Computed values

Within r2SCAN+D3(BJ)-ATM, orthorhombic R-13 (Cmc2_1) is found to have a theoretical Eg (direct) of 7.184 eV.
hexagonal AuCuGa2O4 (P-6m2) was studied in DFT (PBEsol), where its min. optical phonon freq. at Γ (imag. as negative) equals 50.14 cm⁻¹.
Within DD-RSH-CAM, Zn2AsBr (P-4m2) (on the lattice of Zn2PBr) is found to have a theoretical Eg (direct) of 2.374 eV.
NbSiBi (P4/nmm) was studied in DFT (PBEsol), where its bulk modulus B equals 126 GPa.
Within r2SCAN+rVV10, InBr2I (C2/m) is found to have a CBM effective mass of 0.41 m_0.
Within r2SCAN meta-GGA, monoclinic Sc2S2O6ClF (Pm) (on the lattice of Sc2Se2O6ClF) is found to have a static dielectric constant ε0 of 9.2.
Within HSE06 hybrid DFT, rhombohedral LuIn3C6N12 (R3) is found to have an E_form of -0.16 eV per atom.
rhombohedral SnCd4Se2Te3 (R3m) was studied in r2SCAN meta-GGA, where its E_form equals -0.47 eV per atom.
Within PBEsol+D3(BJ), orthorhombic LiSi2P3 (Imm2) (remark: without LO-TO splitting) is found to have a highest-frequency Γ mode without LO–TO splitting of 535 cm⁻¹.
monoclinic Sr2LuWO6 (C2/m) was studied in DFT (PBEsol), where its E_form equals -2.93 eV per atom.
Within optB88-vdW, rhombohedral Ca2AuP (R3m) (remark: without LO-TO splitting) is found to have a highest-frequency Γ mode without LO–TO splitting of 265 cm⁻¹.
tetragonal Pt2AgZn (P4/mmm) (at 6 GPa) was studied in HISS (remark: without LO-TO splitting), where its highest-frequency Γ mode without LO–TO splitting equals 233 cm⁻¹.
MgZnO2 (P-4m2) (-4.5% biaxial strain in the (001) plane) was studied in MS2, where its atomic volume equals 11.5 Å^3/atom.
Within HSE06 hybrid DFT, CdSc3N (Pm-3m) (on the lattice of MgSc3N) is found to have a min. optical phonon freq. at Γ (imag. as negative) of 135.1 cm⁻¹.
β-gallia was studied in PBE0, where its theoretical energy gap equals 4.90 eV. Measurements on it find a band gap of 4.9 eV (monoclinic).
tetragonal Ca2P (I4_1/amd) was studied in r2SCAN+SOC, where its atomic volume equals 33.9 Å^3/atom.
Within PET-OMat-S (machine-learned potential), tetragonal Ta2RhCu (P4/mmm) is found to have an atomic volume of 15.5 Å^3/atom.
rhombohedral KAlSbH (R3m) (+2% biaxial strain in the (0001) plane) was studied in DFT (PBEsol), where its static dielectric constant ε0 equals 10.7.
monoclinic ordered Sr0.5Ca0.5N2 (C2) (+2% uniaxial strain along [010], other dimensions held) was studied in DFT (PBEsol), where its min. optical phonon freq. at Γ (imag. as negative) equals 142.9 cm⁻¹.
tetragonal ZrPd2 (I4/mmm) was studied in WC, where its E_form equals -0.79 eV per atom.
Within DFT (PBEsol), Li2CaBr4 (C2/m) is found to have a theoretical energy gap of 4.60 eV.
Within DFT-LDA, tetragonal calcium fluoride (P4_2/mnm) is found to have an atomic volume of 15.2 Å^3/atom. As measured, CaF2 (Fm-3m) has a volume of 13.58 Å³/atom (diffraction).
rhombohedral RbAlC2O6 (R-3) was studied in HSE06 hybrid DFT, where its theoretical energy gap equals 6.76 eV.
Within GAM, rhombohedral In2GaAl2Sb5 (R3m) (at 1 GPa) is found to have an atomic volume of 33.1 Å^3/atom.